{"formula": "Heusler MnFe2Ga", "xc": "PBEsol", "remark": "not the ground state", "net spin moment [μB per atom]": 0.51}
{"formula": "RbKBaSrI6", "sg": "R3", "xc": "HSE06", "remark": "doubtful: it includes the strain energy of another functional's geometry", "ΔE_mix vs. R3 K2BaSrI6 and R3 Rb2BaSrI6 [meV atom⁻¹]": 1.224}
{"formula": "CaSnSe2", "sg": "R-3m", "xc": "HSE12", "computed minimum vertical band gap [eV]": 1.660}
{"formula": "HfSi2GeO8", "sg": "Cmm2", "xc": "r2SCAN", "remark": "without LO-TO splitting", "highest-frequency Γ mode without LO–TO splitting [cm^-1]": 908}
{"formula": "TaMoGa", "sg": "I4mm", "xc": "r2SCAN", "formation energy [eV/atom]": -0.21}
{"formula": "Pt3S2", "sg": "R32", "xc": "r2SCAN", "formation energy [eV/atom]": -0.06}
{"formula": "Zr6GaGe", "sg": "P-6m2", "xc": "PET-OMat-S (machine-learned potential)", "remark": "doubtful: the cell is unstable against strain in DFT", "Hill shear modulus [GPa]": 23.67, "E_VRH [GPa]": 65.98, "single-crystal elastic constant C11 [GPa]": 126.4, "single-crystal elastic constant C12 [GPa]": 113.6, "single-crystal elastic constant C13 [GPa]": 70.59, "single-crystal elastic constant C33 [GPa]": 170.6}
{"formula": "Lu2TeSeH2", "sg": "P-6m2", "case": "1 + 1 superlattice", "xc": "TM", "hole effective mass (harmonic mean over directions) [m0]": 0.189}
{"formula": "Y2GaAlN4", "sg": "I-4", "case": "on the lattice of In2GaAlN4", "xc": "AM05", "remark": "doubtful", "hole effective mass (harmonic mean over directions) [m0]": 1.674}
{"formula": "Y2PbSnO6", "sg": "R-3", "case": "on the lattice of La2PbSnO6", "xc": "AM05", "computed minimum vertical band gap [eV]": 3.000}
{"formula": "ZrCuInAl", "sg": "Pmmm", "xc": "PBEsol", "average volume per atom [Å^3/atom]": 17.4}
{"formula": "InAl4P3As2", "sg": "I-4m2", "xc": "PET-MAD-S 1.6 (machine-learned potential)", "formation energy [eV/atom]": -0.62}
{"formula": "SrAl2GaSi", "sg": "I4mm", "xc": "r2SCAN", "DOS within ~0.2 eV of EF [states/eV per atom]": 0.418}
{"formula": "ZrMoAl6", "sg": "P4/mmm", "xc": "PBEsol+SOC", "DOS within ~0.2 eV of EF [states/eV per atom]": 0.430}
{"formula": "Hf2ZrGa3Al6", "sg": "Fmmm", "case": "-0.8% biaxial strain in the (001) plane", "xc": "PBEsol", "lowest Γ-point phonon frequency excluding acoustic modes (imaginary reported as negative) [cm^-1]": 77.34}
{"formula": "Cs2CdS2", "sg": "Ibam", "case": "+0.8% biaxial strain in the (010) plane", "xc": "MS1", "computed minimum vertical band gap [eV]": 2.828}
{"formula": "CsCl-type SrTe", "sg": "Pm-3m", "xc": "r²SCANh", "computed minimum vertical band gap [eV]": 1.328, "experiment": "SrTe (Fm-3m): smallest direct gap = 3.6 eV (optical spectroscopy)"}
{"formula": "Sn2Zn2Se3Te", "sg": "C2", "xc": "r2SCAN", "remark": "doubtful: it relaxed to a cell whose proportions differ from the given one's by over 8%", "bulk elastic modulus [GPa]": 28}
{"formula": "MgHgBeS3", "sg": "Imm2", "case": "-3% biaxial strain in the (001) plane", "xc": "LDA", "E_strained − E_unstrained [meV atom⁻¹]": 8.992, "⟨σ∥⟩ (tension positive) [GPa]": -2.465}
{"formula": "Sc3Sb2Se", "sg": "Immm", "case": "-3.6% uniaxial strain along [100], other dimensions held", "xc": "r2SCAN", "remark": "without LO-TO splitting", "highest-frequency Γ mode without LO–TO splitting [cm^-1]": 260}
{"formula": "SrZrSb", "sg": "I4/mmm", "xc": "HSE06", "formation energy [eV/atom]": -0.79}
{"formula": "Mg4ZnSe5", "sg": "R3m", "case": "at 3 GPa", "xc": "HISS", "average volume per atom [Å^3/atom]": 24.2}
{"formula": "Ag3PdNi", "sg": "P2/m", "xc": "PBEsol", "average nearest-neighbor distance around Pd (CN = 12) [Å]": 2.798, "average nearest-neighbor distance around Ag (CN = 12) [Å]": 2.773}
{"formula": "TiV2", "sg": "Fd-3m", "xc": "r2SCAN", "average volume per atom [Å^3/atom]": 14.8}
{"formula": "MoVTe4", "sg": "P-6m2", "xc": "HSE06", "remark": "doubtful: it includes the strain energy of another functional's geometry", "formation energy [eV/atom]": -0.40}
{"formula": "Pt3TeSSe4", "sg": "P3m1", "case": "+2% biaxial strain in the (0001) plane, other dimensions held", "xc": "rVV10", "DOS within ~0.2 eV of EF [states/eV per atom]": 0.340, "E_strained − E_unstrained [meV atom⁻¹]": 11.04, "⟨σ∥⟩ (tension positive) [GPa]": 3.813}
{"formula": "Y2S2Te", "sg": "P-3m1", "xc": "DD-PBE0", "computed minimum vertical band gap [eV]": 2.761}
{"formula": "Rb2Na2MgZn3P4", "sg": "Fmm2", "xc": "r²SCAN+D4", "average volume per atom [Å^3/atom]": 23.1}
{"formula": "Hf3NbCN3", "sg": "P4/mmm", "xc": "r2SCAN", "volumetric mass density [g/cm^3]": 12.24, "mean distance to the closest neighbouring atom [Å]": 2.222, "lattice parameter along the a axis [Å]": 3.192, "length of lattice vector c [Å]": 9.088, "average of the 6 shortest interatomic distances from the Nb site [Å]": 2.276}
{"formula": "Ru7Cu", "sg": "Fm-3m", "xc": "PBEsol+DMFT", "largest screened d-shell local moment in the paramagnetic phase [μ_B]": 0.263, "maximum short-time (τ = 0) d-shell moment [μ_B]": 1.607, "quasiparticle mass renormalization": 1.329}
{"formula": "Ca3Cu2O5", "sg": "Immm", "xc": "HSE06", "average volume per atom [Å^3/atom]": 12.2}
{"formula": "FeB-type HfSi", "xc": "OFR2", "average volume per atom [Å^3/atom]": 16.7, "experiment": "volume = 16.97 Å³/atom (diffraction)"}